Simulation summary

Q: What does DFT-PBEsol give for Li2Sc6Sb3Se6 (space group No. 162)?
A: The atomic volume is 22.6 Å3/atom.

Task: estimate the DFT-r2SCAN result for a (01-11) slab of Sr2SeF2 (space group No. 164).
Answer: ionisation energy 4.55 eV

Task: estimate the a fit to the RPA's screening (on r2SCAN's bands) result for SrY2Ga2O7 (space group I4/mmm).
Answer: range-separation parameter of the model dielectric function 1.46 Å⁻¹

Q: What does DFT-r2SCAN give for Sr6Mn2TiGe3O18 (space group No. 47)?
A: The highest magnetic moment on any atom is 2.41 Bohr magnetons and the energy gain of the FM state over the most stable alternative spin configuration is -49.7 meV per magnetic atom.

Q: What does r2SCANh give for Ag4PbMg13In2Te20 (space group No. 82)?
A: The formation energy per atom is -0.81 eV atom⁻¹.

Task: estimate the DFT-r2SCAN result for a neutral Co vacancy in Co3Ni4ZnGa4 (space group No. 51).
Answer: net moment change per monovacancy (ΔM_vac) -1.59 Bohr magnetons

Q: What does DFT-r2SCAN give for a (101) slab of K4Cu2Te2S (space group No. 121)?
A: The ionisation energy is 2.10 eV.

Q: What does DFT-r2SCAN give for TiSiSb (space group No. 129)?
A: The formation energy per atom is -0.48 eV atom⁻¹.

Q: What does DFT-HSE06 give for AgCdIn2V3O12 (space group No. 15)?
A: The computed bandgap is 3.68 eV.

Task: estimate the DFT-r2SCAN result for MgZrRh2 (space group No. 194).
Answer: bulk modulus B 145 GPa

Task: estimate the DFT-r2SCAN result for Ba5ScNb15O23F2 (space group I4mm).
Answer: computed bandgap 0.00 eV

When Li2SrGeS4 (I-42m) is measured, the band gap is 3.75 eV (tetragonal), the band gap is 3.75 eV (powder, optical absorption edge) and the density is 3.027 g/cm³ (tetragonal, calculated from X-ray cell).
Q: What does DFT-HSE06 give for Li2SrGeS4 (space group No. 121)?
A: The computed direct band gap is 3.24 eV, the computed Eg (with SOC) is 3.24 eV, the D_calc is 2.99 g/cm3 and the energy above the lowest-energy combination of other phases is -30 meV/atom.

Task: estimate the DFT-r2SCAN result for Zn9Ge8Ta2O30 (space group No. 146).
Answer: shear modulus of elasticity 60 GPa and E-modulus 163 GPa

Q: What does DFT-r2SCAN give for V3Ni10Cu5Pb2 (space group No. 115)?
A: The atomic volume is 13.2 Å3/atom.

Q: What does DFT-r2SCAN give for ZnGe2S3 (space group Amm2)?
A: The formation energy per atom is -0.45 eV atom⁻¹.

Task: estimate the DFT-r2SCAN result for the (0001) surface of Ti3C (space group P-3m1).
Answer: E_surf 1.99 J/m^2

Q: What does r2SCAN+rVV10 give for a (10-1) slab of Cu2Hg2CdBe3Al2Te10 (space group No. 5)?
A: The E_surf is 0.46 J/m^2.

Q: What does HSE06+D3 give for SrAgCuSiTe4 (space group No. 82)?
A: The computed direct band gap is 0.78 eV, the computed Eg (with SOC) is 0.79 eV, the D_calc is 5.99 g/cm3 and the energy above the lowest-energy combination of other phases is 34 meV/atom.

Task: estimate the DFT-HSE06 result for CeAg2O3 (space group No. 12).
Answer: computed bandgap 3.01 eV

Q: What does DFT-r2SCAN give for a (001) slab of Na3Li4SrAg2Mg2Te8 (space group No. 5)?
A: The electron work function is 4.77 eV.

Q: What does DFT-r2SCAN give for ReO2 (space group No. 60)?
A: The computed bandgap is 0.23 eV.

Q: What does DFT-r2SCAN give for Mg3Ag5 (space group No. 10)?
A: The formation energy per atom is -0.15 eV atom⁻¹.

Task: estimate the r2SCAN+rVV10 result for NaAlZr2N4 (space group No. 63).
Answer: shear modulus of elasticity 91 GPa and E-modulus 227 GPa

Task: estimate the DFT-r2SCAN result for Ni3Ta7O20 (space group No. 65).
Answer: energy above the lowest-energy combination of other phases 60 meV/atom and cohesive energy 6.90 eV atom⁻¹

Task: estimate the DFT-r2SCAN result for Y6NiPt7 (space group No. 148).
Answer: atomic volume 20.2 Å3/atom

Q: What does DFT-r2SCAN give for SrMg3Rh2 (space group No. 191)?
A: The formation energy per atom is -0.32 eV atom⁻¹.

Task: estimate the DFT-r2SCAN result for a (510) slab of Al5AsP4 (space group No. 36).
Answer: E_surf 0.88 J/m^2

Q: What does band alignment in G0W0 (on r2SCAN's bands) give for a (010) slab of Li2SnTeO6 (space group No. 34) (atoms: as cut)?
A: The G0W0 ionization potential is 10.27 eV and the G0W0 electron affinity is 5.15 eV.

Q: What does DFT-r2SCAN give for Mn7Ni2Al7 (space group No. 123) (remark: the magnetic order is undecided)?
A: The net magnetic moment μ is 0.14 μB/atom.

Q: What does DFT-r2SCAN give for Be2Si2C3 (space group P42/nmc)?
A: The formation energy per atom is -0.16 eV atom⁻¹.

Task: estimate the DFT-r2SCAN result for MoTcO6 (space group Fm-3m).
Answer: net magnetic moment μ 0.00 μB/atom

Q: What does DFT-r2SCAN give for LuMn26Co27 (space group No. 160)?
A: The bulk modulus B is 183 GPa.